Calculated properties

- Ba2MgS2Br2 in I4/mmm, -2% biaxial strain in the (100) plane: r2SCAN unit cell dimension c 16.37 angstrom, D<sub>calc</sub> 4.332 g cm⁻³, mean nearest-neighbour (NN) spacing 2.789 angstrom, shortest Mg–neighbor distance in the first coordination shell 2.434 angstrom, distance from magnesium to the furthest atom in its first coordination sphere 2.515 angstrom, strain perpendicular to the (100) plane 1.278 %
- CaNiF6 in R-3, +3% uniaxial strain along [1-100]: r2SCAN unit cell dimension c 13.89 angstrom, D<sub>calc</sub> 3.413 g cm⁻³, mean nearest-neighbour (NN) spacing 1.837 angstrom, shortest Ni–neighbor distance in the first coordination shell 1.772 angstrom, distance from nickel to the furthest atom in its first coordination sphere 1.774 angstrom, avg. transverse strain ε<sub>T</sub> -0.837 %
- Hf1 I6 Li2 in R-3: r²SCAN+D3(BJ) (remark: doubtful) unit cell dimension c 20.45 angstrom
- Hg1 Se2 Te2 Zn3 in R3m, under uniaxial strain of +2% in the [1-100] direction: r2SCAN unit cell dimension c 41.85 angstrom, D<sub>calc</sub> 6.126 g cm⁻³, mean nearest-neighbour (NN) spacing 2.555 angstrom, shortest Se–neighbor distance in the first coordination shell 2.451 angstrom, distance from selenium to the furthest atom in its first coordination sphere 2.638 angstrom, avg. transverse strain ε<sub>T</sub> -0.578 %
- wurtzite gallium nitride, ε<sub>biax</sub> = -1% in the (10-10) plane: r2SCAN unit cell dimension c 5.142 angstrom, D<sub>calc</sub> 6.163 g cm⁻³, mean nearest-neighbour (NN) spacing 1.940 angstrom, shortest Ga–neighbor distance in the first coordination shell 1.940 angstrom, distance from gallium to the furthest atom in its first coordination sphere 1.945 angstrom, strain perpendicular to the (10-10) plane 0.660 %; vs experiment: unstrained GaN (P63mc): a = 3.18, c = 5.16 Å; unstrained GaN (hexagonal, P63mc): density = 6.1 g/cm³ (293 K)
- RbIO3 in R3c: r2SCAN (remark: doubtful: a label or description may not fit the structure that was computed) unit cell dimension c 15.82 angstrom
- Al2 Fe1 Rh3 in P4/mmm, under uniaxial strain of +3% in the [100] direction: r2SCAN unit cell dimension c 8.871 angstrom, D<sub>calc</sub> 8.657 g cm⁻³, mean nearest-neighbour (NN) spacing 2.587 angstrom, shortest Fe–neighbor distance in the first coordination shell 2.597 angstrom, distance from iron to the furthest atom in its first coordination sphere 2.597 angstrom, avg. transverse strain ε<sub>T</sub> -1.050 %
- tetragonal barium peroxide in I4/mmm, under uniaxial strain of +0.75% in the [110] direction: HSE06 (remark: doubtful: two programs disagree under PBEsol) unit cell dimension c 6.848 angstrom; vs experiment: unstrained BaO2 (C11, I4/mmm): a = 3.806, c = 6.841 Å
- Sc4 Se3 Si1 in I4/mmm, under uniaxial strain of -1% in the [100] direction: r2SCAN unit cell dimension c 11.03 angstrom, D<sub>calc</sub> 4.550 g cm⁻³, mean nearest-neighbour (NN) spacing 2.666 angstrom, shortest Si–neighbor distance in the first coordination shell 2.613 angstrom, distance from silicon to the furthest atom in its first coordination sphere 2.728 angstrom, avg. transverse strain ε<sub>T</sub> 0.146 %
- CdCuOS in P4/nmm, +0.75% biaxial strain in the (100) plane: r2SCAN unit cell dimension c 9.025 angstrom, D<sub>calc</sub> 5.679 g cm⁻³, mean nearest-neighbour (NN) spacing 2.310 angstrom, shortest Cu–neighbor distance in the first coordination shell 1.928 angstrom, distance from copper to the furthest atom in its first coordination sphere 1.941 angstrom, strain perpendicular to the (100) plane -0.489 %
- As1 Ca4 Cl1 S1 Se1 in I-4m2, under uniaxial strain of -1% in the [100] direction: r2SCAN unit cell dimension c 11.87 angstrom, D<sub>calc</sub> 3.165 g cm⁻³, mean nearest-neighbour (NN) spacing 2.866 angstrom, shortest Se–neighbor distance in the first coordination shell 2.892 angstrom, distance from selenium to the furthest atom in its first coordination sphere 3.048 angstrom, avg. transverse strain ε<sub>T</sub> 0.169 %
- Cd1 S3 Si1 in R-3: HSE06+D3 (remark: doubtful: two programs disagree under rVV10) unit cell dimension c 17.50 angstrom
- ordered In<sub>0.5</sub>Ga<sub>0.5</sub>N in P-4m2, ε<sub>biax</sub> = +1% in the (100) plane: r2SCAN unit cell dimension c 4.846 angstrom, D<sub>calc</sub> 6.488 g cm⁻³, mean nearest-neighbour (NN) spacing 2.027 angstrom, shortest In–neighbor distance in the first coordination shell 2.152 angstrom, distance from indium to the furthest atom in its first coordination sphere 2.156 angstrom, strain perpendicular to the (100) plane -0.648 %
- Cs1 F4 Ga1 in P4/mmm: HSE06 (remark: doubtful: two programs disagree under PBEsol) unit cell dimension c 6.565 angstrom, mean nearest-neighbour (NN) spacing 2.086 angstrom
- Ge1 Mg1 Rb2 Te4 in I-42m, ε<sub>biax</sub> = -0.8% in the (100) plane: r2SCAN unit cell dimension c 7.180 angstrom, D<sub>calc</sub> 4.551 g cm⁻³, mean nearest-neighbour (NN) spacing 2.886 angstrom, shortest Mg–neighbor distance in the first coordination shell 2.829 angstrom, distance from magnesium to the furthest atom in its first coordination sphere 2.829 angstrom, strain perpendicular to the (100) plane 0.498 %
- ordered In<sub>0.25</sub>Ga<sub>0.75</sub>P in P3m1, ε<sub>biax</sub> = -2.4% in the (10-10) plane: r2SCAN unit cell dimension c 12.67 angstrom, D<sub>calc</sub> 4.455 g cm⁻³, mean nearest-neighbour (NN) spacing 2.348 angstrom, shortest Ga–neighbor distance in the first coordination shell 2.317 angstrom, distance from gallium to the furthest atom in its first coordination sphere 2.388 angstrom, strain perpendicular to the (10-10) plane 1.484 %
- LaBi2O4Br in P4/mmm, +1.6% uniaxial strain along [100]: r2SCAN unit cell dimension c 9.371 angstrom, D<sub>calc</sub> 7.791 g cm⁻³, mean nearest-neighbour (NN) spacing 2.443 angstrom, shortest Bi–neighbor distance in the first coordination shell 2.245 angstrom, distance from bismuth to the furthest atom in its first coordination sphere 2.269 angstrom, avg. transverse strain ε<sub>T</sub> -0.513 %
- F6 Mo1 Sr1 in I4/m, under uniaxial strain of -2% in the [110] direction: r2SCAN unit cell dimension c 8.745 angstrom, D<sub>calc</sub> 3.065 g cm⁻³, mean nearest-neighbour (NN) spacing 2.008 angstrom
- Au2 Sb1 Sn1 in R-3m, ε<sub>biax</sub> = -1.5% in the (11-20) plane: r2SCAN unit cell dimension c 18.91 angstrom, D<sub>calc</sub> 11.55 g cm⁻³, mean nearest-neighbour (NN) spacing 2.802 angstrom, shortest Sb–neighbor distance in the first coordination shell 2.811 angstrom, distance from antimony to the furthest atom in its first coordination sphere 2.854 angstrom, strain perpendicular to the (11-20) plane 1.881 %
- Al4 H4 S1 Se3 in P1: r²SCAN+D3(BJ) (remark: doubtful) unit cell dimension c 11.12 angstrom
- Ca1 O6 P2 Pd1 in R3: PBEsol (remark: doubtful) unit cell dimension c 16.08 angstrom
- Cu2 Ga1 In1 S4 in I-4, under uniaxial strain of -0.75% in the [110] direction: HSE06 unit cell dimension c 10.92 angstrom, D<sub>calc</sub> 4.528 g cm⁻³, mean nearest-neighbour (NN) spacing 2.328 angstrom, shortest In–neighbor distance in the first coordination shell 2.468 angstrom, distance from indium to the furthest atom in its first coordination sphere 2.470 angstrom, avg. transverse strain ε<sub>T</sub> 0.222 %
- zirconium ditelluride in R-3m, under uniaxial strain of +1.2% in the [11-20] direction: r²SCAN+D3(BJ) unit cell dimension c 20.86 angstrom, D<sub>calc</sub> 5.957 g cm⁻³, mean nearest-neighbour (NN) spacing 2.901 angstrom, shortest Te–neighbor distance in the first coordination shell 2.901 angstrom, distance from tellurium to the furthest atom in its first coordination sphere 2.910 angstrom, avg. transverse strain ε<sub>T</sub> -0.244 %; vs experiment: unstrained ZrTe2 (P-3m1): density = 6.38 g/cm³
- Cs1 F6 Ti1 Tl1 in P312: r2SCAN (remark: doubtful: two programs disagree under PBEsol) unit cell dimension c 5.571 angstrom
- theta-tantalum nitride in P-6m2, ε<sub>biax</sub> = -1.5% in the (10-10) plane: r2SCAN unit cell dimension c 2.841 angstrom, D<sub>calc</sub> 15.37 g cm⁻³, mean nearest-neighbour (NN) spacing 2.201 angstrom, shortest Ta–neighbor distance in the first coordination shell 2.201 angstrom, distance from tantalum to the furthest atom in its first coordination sphere 2.220 angstrom, strain perpendicular to the (10-10) plane 0.816 %; vs experiment: unstrained TaN (P-6m2): a = 2.938, c = 2.883 Å (diffraction); unstrained TaN (hexagonal, P-62m): density = 14.1 g/cm³ (directly measured, not X-ray density)
- O5 S1 W2 in P4mm, ε<sub>biax</sub> = +1.5% in the (110) plane: HSE06 (remark: doubtful: two programs disagree under PBEsol) unit cell dimension c 5.833 angstrom, shortest W–neighbor distance in the first coordination shell 1.681 angstrom
- Cs1 K1 Mg4 P4 Rb2 in I4mm, ε<sub>biax</sub> = -1% in the (100) plane: r2SCAN unit cell dimension c 15.94 angstrom, D<sub>calc</sub> 2.933 g cm⁻³, mean nearest-neighbour (NN) spacing 2.905 angstrom, shortest Rb–neighbor distance in the first coordination shell 3.458 angstrom, distance from rubidium to the furthest atom in its first coordination sphere 4.477 angstrom, strain perpendicular to the (100) plane 0.318 %
- Ge1 N4 Sc2 Zn1 in I-4, ε<sub>biax</sub> = +1.6% in the (110) plane: r2SCAN unit cell dimension c 9.501 angstrom, D<sub>calc</sub> 4.513 g cm⁻³, mean nearest-neighbour (NN) spacing 1.963 angstrom, shortest N–neighbor distance in the first coordination shell 1.887 angstrom, distance from nitrogen to the furthest atom in its first coordination sphere 2.123 angstrom, strain perpendicular to the (110) plane -1.522 %
- As2 Ni2 Sr1 in I4/mmm, ε<sub>biax</sub> = +3% in the (100) plane: PBEsol unit cell dimension c 10.44 angstrom, D<sub>calc</sub> 6.575 g cm⁻³, mean nearest-neighbour (NN) spacing 2.524 angstrom, shortest Sr–neighbor distance in the first coordination shell 3.279 angstrom, distance from strontium to the furthest atom in its first coordination sphere 4.234 angstrom, strain perpendicular to the (100) plane -1.377 %; vs experiment: unstrained As2 Ni2 Sr1 (ThCr2Si2-type collapsed tetragonal, I4/mmm): a = 4.148, c = 10.231 Å (single crystal, 300 K, single-crystal XRD)
- nitrogen in Immm, 1.5 GPa: r²SCAN+D3(BJ) (remark: doubtful: two programs disagree under rev-vdW-DF2) unit cell dimension c 4.521 angstrom
- Au3 Hf2 Mg1 in P4/mmm: r2SCAN (remark: doubtful) unit cell dimension c 11.11 angstrom
- Mg2SnSiN4 in I-42m, -4.5% uniaxial strain along [100]: r2SCAN unit cell dimension c 9.595 angstrom, D<sub>calc</sub> 4.371 g cm⁻³, mean nearest-neighbour (NN) spacing 1.876 angstrom, shortest Sn–neighbor distance in the first coordination shell 2.079 angstrom, distance from tin to the furthest atom in its first coordination sphere 2.079 angstrom, avg. transverse strain ε<sub>T</sub> 1.813 %